DFT results

According to PBEsol, La₂O₂Se (P-3m1) (uniaxial [0001] strain of +1.5%) has a cell length a of 4.029 Å, a c-axis length of 7.200 Å, a crystallographic density D_x of 6.380 g/cm3, a nearest-neighbor distance averaged over all atoms of 2.552 Å, a shortest O–X distance (X in the first shell) of 2.411 Å and a d_max from O to its first coordination shell of 2.414 Å. Measurements on unstrained La2O2Se (hexagonal La2O3 type, P-3m1) find a = 4.07, c = 7.124 Å. At the HSE06 level, Sc₂AlN₃ (P-3m1) shows a computed band-gap energy of 1.44 eV. At the LDA level, rhombohedral Sb (at 0.5 gigapascals) shows a ħω_p (directional average) of 2.683 eV, an unscreened plasma energy in the basal plane of 2.994 eV, an ω_p ∥ c of 1.915 eV, a bulk resistivity × MFP, directional mean of 65.03 10⁻¹⁶ Ω m², a basal-plane ρλ of 54.48 10⁻¹⁶ Ω m² and a ρλ along the c-axis of 106.1 10⁻¹⁶ Ω m². According to PBEsol, V₃Co (Pm-3n) (at the lattice parameters of V₃Rh) has a nearest-neighbor distance averaged over all atoms of 2.429 Å and a mean distance d_avg of the 12 nearest atoms from the Co site of 2.638 Å. At the PBEsol level, MoVC₂ (R-3m) shows a volume of 9.5 Å³ per atom. At the LDA level, YScN₂ (P3m1) shows a computed min. direct gap of 1.821 eV. According to PBEsol, wurtzite InN (-2.4% equibiaxial strain in (0001), other strain components zero) has a nearest-neighbor distance averaged over all atoms of 2.123 Å, a shortest In–X distance (X in the first shell) of 2.123 Å and a d_max from In to its first coordination shell of 2.134 Å. At the WC level, KLi2Sb (Fm-3m) shows a directional harmonic mean hole mass ⟨1/m_h*⟩⁻¹ of 0.232 m0. At the EAM (force field) level, ZrW2 (Fd-3m) (+1% biaxial strain in the (110) plane, other dimensions held) shows a strain energy per atom of 5.695 meV/atom and a mean in-plane stress σ_∥ (positive = tensile) of 4.807 GPa. At the PBE level, NaLiS (F-43m) shows a volume of 20.0 Å³ per atom. According to r2SCAN, MoNb₂N₃ (P-6m2) has a ρλ along the c-axis of 16.62 10⁻¹⁶ Ω m². At the PBE level, Ni₂AgIn (Fm-3m) shows a density of states within about 0.2 eV of the Fermi energy of 0.586 states/eV per atom and an avg. Fermi velocity v_F of 5.465 10⁵ m/s. According to Stillinger-Weber (force field), zinc-blende CdS (F-43m) (at 0.5 GPa) has a volume of 24.6 Å³ per atom. Measurements on CdS (F-43m) at ambient pressure find a volume of 24.81 Å³/atom (diffraction). At the PBEsol level, sphalerite ZnSe shows a cell length a of 5.630 Å, a crystallographic density D_x of 5.373 g/cm3 and a nearest-neighbor distance averaged over all atoms of 2.438 Å. In experiments on it, a = 5.667 Å (cubic) and the density is 5.266 g/cm³ (cubic, 300 K). According to r2SCAN, fcc Tc has an elastic modulus C44 of 180.7 GPa, a ħω_p (directional average) of 10.57 eV, a bulk resistivity × MFP, directional mean of 3.547 10⁻¹⁶ Ω m², a ν_VRH of 0.304, a polycrystalline P-wave velocity of 6.692 km s⁻¹ and a transverse elastic wave velocity in the polycrystal of 3.554 km s⁻¹. In the lab, Tc (hcp, P63/mmc) shows a Poisson's ratio of 0.31, a longitudinal speed of sound of 6220 m/s (polycrystal, 298 K) and a transverse speed of sound of 3270 m/s (polycrystal, 298 K). At the LDA level, BaSrMo2O8 (I-4) (remark: doubtful) shows a directional harmonic mean hole mass ⟨1/m_h*⟩⁻¹ of 2.481 m0. According to PET-MAD-S 1.6 (machine-learned potential), dolomite CaMgC₂O₆ (R-3) has an average κ_L at room temperature of 7.016 W/(m·K), a κ_L (⊥ c, 300 K) of 7.385 W/(m·K), a κ_ph ∥ c at room temperature of 6.279 W/(m·K) and an isotropic average of the lattice thermal conductivity tensor at room temperature in the absence of isotopic disorder of 7.063 W/(m·K). Measurements on CaMgC2O6 (R-3) find a thermal conductivity of 5.3 W/(m K) (dolomite, 293 K, mineral cement in sandstone), a thermal conductivity of 4.7 W/(m K) (dolomite, single crystal, in the basal plane, 298 K) and a thermal conductivity of 4.3 W/(m K) (dolomite, single crystal, along c, 298 K). According to PET-OMAD-S (machine-learned potential), Ta₂RuAg (I4/mmm) (remark: without LO-TO splitting) has a highest phonon wavenumber at q = 0 (without LO–TO splitting) of 207 1/cm. According to r2SCAN, rock-salt ZnO (remark: doubtful: it includes the strain energy of another functional's geometry) has a ΔE relative to the WZ phase of 90.60 meV/atom. According to PBEsol, RuTi2C2N (P-3m1) has a crystallographic density D_x of 6.749 g/cm3, a nearest-neighbor distance averaged over all atoms of 2.120 Å, a cell length a of 3.079 Å, a c-axis length of 7.038 Å and a mean distance d_avg of the 6 nearest atoms from the Ru site of 2.110 Å. According to r2SCAN, CaAl₂Si₂ (P-3m1) has a volume of 21.1 Å³ per atom. Experimentally, it has a volume of 21.11 Å³/atom (diffraction). At the r2SCAN level, Hf₄C₃N (Pm-3m) (remark: doubtful: it includes the strain energy of another functional's geometry) shows a ΔH_mix relative to HfC (Fm-3m) and HfN (Fm-3m) of -62.01 meV/atom. At the PBEsol level, NaTiSe₂ (R-3m) shows a volume of 20.3 Å³ per atom. According to optB86b-vdW, hcp Os ((0001)-plane biaxial strain: +0.8%) has a density of states within about 0.2 eV of the Fermi energy of 0.621 states/eV per atom, an avg. Fermi velocity v_F of 7.696 10⁵ m/s, a ħω_p (directional average) of 8.309 eV, an unscreened plasma energy in the basal plane of 7.772 eV, an ω_p ∥ c of 9.290 eV and a bulk resistivity × MFP, directional mean of 5.612 10⁻¹⁶ Ω m². At the PBEsol level, NaCl-type SrS ((001)-plane biaxial strain: +1.5%) shows a computed band-gap energy of 2.31 eV. Measurements on unstrained SrS (Fm-3m) find a band gap of 4.1 eV (298 K). At the PET-OMat-S (machine-learned potential) level, Au (Fm-3m) (+2% biaxial strain in the (001) plane) shows a strain energy per atom of -0.330 meV/atom and a mean in-plane stress σ_∥ (positive = tensile) of -0.272 GPa. At the PBE level, rock-salt MgS (Fm-3m) (+2% equibiaxial strain in (001), other strain components zero) shows a CBM effective mass of 0.35 m0. According to LDA, HgAlGaS₄ (I-4) has a CBM effective mass of 0.20 m0. According to r2SCAN, perovskite Ti₃AlC ((001)-plane biaxial strain: -1.5%) has a ρλ along the c-axis of 14.14 10⁻¹⁶ Ω m², a strain energy per atom of 8.040 meV/atom and a mean in-plane stress σ_∥ (positive = tensile) of -6.102 GPa. At the HSE06@PBE level, c-BN (uniaxial [110] strain of -1.5%) shows a computed min. direct gap of 10.36 eV. In experiments on BN (hexagonal (layered), P63/mmc), the smallest direct gap is 6.42 eV (film, 300 K, photocurrent excitation spectroscopy). According to PET-OMAD-S+D3(BJ) (machine-learned potential), YSc₂InN₄ (Cmmm) has a volume of 12.0 Å³ per atom. According to PBEsol, Ca₃PbS₄ (Pm-3m) has a volume of 23.4 Å³ per atom.